CS₂ (carbon disulfide) (P4₂/mnm) (external pressure of 6 GPa) was studied in HSE06+D3 (remark: without LO-TO splitting), where its highest optical phonon frequency at Γ equals 1556 cm-1. Experimentally, CS2 (Cmce) at ambient pressure has a highest zone-centre phonon of 1530 cm⁻¹ (ATR infrared).

Within SG4, ordered Cs₁.₅K₁.₅As (R-3m) is found to have a cell volume per atom of 50.9 Å³ per atom.

Within r²SCAN, CdSc₂HfO₆ (P-6m2) is found to have a cell volume per atom of 13.3 Å³ per atom.

L12 FePt3 (Pm-3m) was studied in r²SCAN (remark: not the ground state), where its net magnetic moment μ equals 1.18 μB per atom. Experiment gives FePt3 (disordered, Fm-3m) a saturation moment per atom of 1 μB (disordered by plastic deformation, 24.9 at.% Fe).